GGA-PBE run on ScInN2 in Pmm2, -1.5% biaxial strain in the (001) plane (remark: doubtful) finished: hole effective mass (harmonic mean over directions) = 0.485 mₑ
GGA-PBEsol run on Fe2Co2Ni3 in I4mm finished: calculated band gap E_g = 0.00 eV
TPSS run on Cu4InBi in P-6m2 finished: DOS within ~0.2 eV of E_F = 0.315 states/eV per atom
revTPSS run on TiSi3Ge4 in P-43m finished: hole effective mass (harmonic mean over directions) = 7.180 mₑ
GGA-PBEsol run on LiIrAu in Imma finished: DOS within ~0.2 eV of E_F = 0.415 states/eV per atom
GGA-PBEsol run on Ga6AlAs6Sb in Cm, -1.6% biaxial strain in the (001) plane finished: a = 13.26 angstrom, lattice parameter b = 4.006 angstrom, unit cell dimension c = 12.36 angstrom, crystallographic density D_x = 5.169 g/cm³, average nearest-neighbour interatomic distance = 2.457 angstrom, distance from gallium to the closest atom in its first coordination shell = 2.434 angstrom
RPBE run on W2SSe3, sheet finished: hole effective mass (harmonic mean over directions) = 0.440 mₑ
r²SCAN run on manganese selenate in Pnma finished: maximum site-projected spin moment = 4.560 Bohr magnetons; vs lab value: ordered moment 4.95 μB (β, ZnSO4 type, for Mn, 5 K, neutron diffraction)
SevenNet-l3i5+D3(BJ) (machine-learned potential) run on ordered KCl0.5Br0.5 in R-3m, +1.5% uniaxial strain parallel to [11-20] finished: lowest zone-centre optic mode frequency (negative when imaginary) = 83.22 1/cm
GGA-PBE run on Mn5Co4Pd in P4/mmm finished: DOS within ~0.2 eV of E_F = 0.746 states/eV per atom, spin polarization near the Fermi level = 69.31 %, maximum site-projected spin moment = 3.335 Bohr magnetons
SevenNet-0 (machine-learned potential) run on PbAl2ZrSe6 in I-42m finished: lowest zone-centre optic mode frequency (negative when imaginary) = -124.2 1/cm
GGA-PBEsol run on ScPb2TaO6 in Amm2, +2.4% biaxial strain in the (010) plane finished: longest Sc–X distance (X = first-shell neighbor) = 2.198 angstrom, strain component in the direction normal to (010) = -1.518 %
GGA-PBE run on TaVN2 in P-6, -1.5% uniaxial strain along [1-100] finished: a = 5.035 angstrom, unit cell dimension c = 5.653 angstrom, crystallographic density D_x = 10.32 g/cm³, average nearest-neighbour interatomic distance = 2.010 angstrom, distance from vanadium to the closest atom in its first coordination shell = 1.916 angstrom, longest V–X distance (X = first-shell neighbor) = 2.094 angstrom
PBE+U run on RbCrOF3 in Pbam finished: a = 8.823 angstrom, lattice parameter b = 11.61 angstrom, unit cell dimension c = 3.943 angstrom
PET-OMAD-S (machine-learned potential) run on ordered W0.75Mo0.25O3 in P4, (001) plane strained biaxially by +2% finished: cell volume per atom = 14.0 Å³/atom
r²SCAN run on fluorite calcium fluoride finished: calculated smallest direct gap = 8.319 eV; vs lab value: smallest direct gap 12.1 eV (far-UV reflectance)